| compound | space group | case | experiment | theory | result |
|---|---|---|---|---|---|
| Hf4C3N | Pm-3m | - | - | DFT-LDA | formation energy -1.38 eV/atom |
| CoIr2 | P-3m1 | - | - | MACE-MPA-0 (machine-learned potential) | atomic volume 13.6 Å3/atom |
| PtAl | P4/mmm | (110) surface, 13.7 Å film | bulk PtAl (cubic chiral B20 (FeSi type), P213): band gap 0 eV (metallic, no gap) | GGA-PBE | theoretical band gap 0.00 eV |
| nevskite (BiSe) | - | neutral vacant Se site (site 1 of 3), Se-rich limit, 36-atom supercell | - | r²SCAN+D3(BJ) | E_f 2.05 eV |